{"formula": "Zr2Se3Te", "sg": "No. 164", "xc": "GGA-PBEsol", "density of states within about 0.4 eV of the Fermi level [states/eV per atom]": 0.237}
{"formula": "bismuth arsenate", "sg": "No. 82", "xc": "GGA-PBEsol", "calculated smallest direct gap [eV]": 3.347}
{"formula": "39R-silicon carbide", "sg": "No. 160", "case": "+4.5% biaxial strain in the (0001) plane, other dimensions held", "observed": "unstrained SiC (6H, P63mc): hole mass 1 m_e", "xc": "GGA-PBEsol", "hole mass (harmonic mean over directions) [m_e]": 0.505, "energy relative to the unstrained cell [meV/atom]": 71.31, "mean in-plane stress, positive in tension [GPa]": 22.27}
{"formula": "WMoS2Se2", "sg": "No. 8", "case": "+0.8% uniaxial strain along [010]", "xc": "PBE+D3(BJ)", "remark": "without LO-TO splitting", "highest zone-center phonon [cm-1]": 404}
{"formula": "PtCoSi2", "sg": "No. 26", "case": "+1.2% uniaxial strain along [100]", "xc": "LDA", "volume [Å³/atom]": 12.9}
{"formula": "KSrCO3F", "sg": "No. 187", "case": "-2% biaxial strain in the (0001) plane", "observed": "unstrained KSrCO3F (P-6m2): optical gap 6.36 eV (single crystal, UV transmission cut-off wavelength)", "xc": "GGA-PBEsol", "calculated smallest direct gap [eV]": 4.397}
{"formula": "Mg4SiGe", "sg": "No. 123", "xc": "GGA-PBEsol", "formation energy [eV/atom]": -0.22}
{"formula": "SiGe5", "sg": "No. 119", "case": "at 4.5 GPa", "xc": "GGA-PBEsol", "change in volume [%]": -5.255}
{"formula": "calcite-type indium borate", "observed": "volume 10.36 Å³/atom (296 K, diffraction)", "xc": "GGA-PBEsol", "volume [Å³/atom]": 10.5}
{"formula": "Cd2TiSnO6", "sg": "R3", "case": "-2% biaxial strain in the (0001) plane", "xc": "GGA-PBE", "calculated smallest direct gap [eV]": 2.501}
{"formula": "lutetium tantalate", "sg": "No. 115", "case": "at 15 GPa", "xc": "GGA-PBEsol", "lowest optical phonon at the zone centre (negative if imaginary) [cm⁻¹]": -92.80}
{"formula": "SnSiO4", "sg": "No. 65", "case": "-1.5% biaxial strain in the (001) plane", "xc": "HSE06@PBE", "calculated band gap [eV]": 3.92}